crystal & space group & method & remark & calculated electronic band gap [eV] & expt. \\
\hline
Li3PbSb3Te7 & No. 146 & DFT-HSE06 & - & 0.97 & - \\
Cs4Fe3AuAl3H18 & No. 146 & DFT-HSE06 & - & 2.36 & - \\
KGa3Al2SnP6 & R3m & DFT-HSE06 & - & 0.74 & - \\
Dy3BiO3 & No. 2 & DFT-HSE06 & 4f levels left out & 0.49 & - \\
Sc2Ga3O6H(OH) & No. 10 & DFT-HSE06 & - & 4.29 & - \\
Li2CaTe2 & P-3m1 & r2SCANh & - & 3.35 & - \\
Dy2Si2O7 & No. 2 & DFT-HSE06 & 4f levels left out & 6.47 & - \\
Gd2AsO2 & No. 2 & DFT-HSE06 & - & 0.34 & - \\
Mg4ThS6 & No. 63 & DFT-HSE06 & - & 2.41 & - \\
orthorhombic V2O5 & No. 59 & DFT-HSE06 & - & 3.26 & optical gap 2.11 eV (orthorhombic Pmmn, powder, 300 K, UV-vis diffuse reflectance) \\
Sc3Al17N17 & No. 156 & DFT-r2SCAN & - & 0.00 & - \\
CdAlGe3Si3AsS & No. 8 & DFT-HSE06 & - & 1.48 & - \\
LaDyTi2O5S2 & No. 12 & DFT-HSE06 & 4f levels left out & 2.01 & - \\
ordered GeTe0.75Se0.25 & No. 6 & DFT-HSE06 & - & 0.73 & - \\
ordered Ga0.25Al0.75Sb & No. 215 & DD-RSH-CAM with spin-orbit coupling & - & 1.01 & - \\
Ag2AlBTe4 & No. 82 & DFT-HSE06 & - & 2.04 & - \\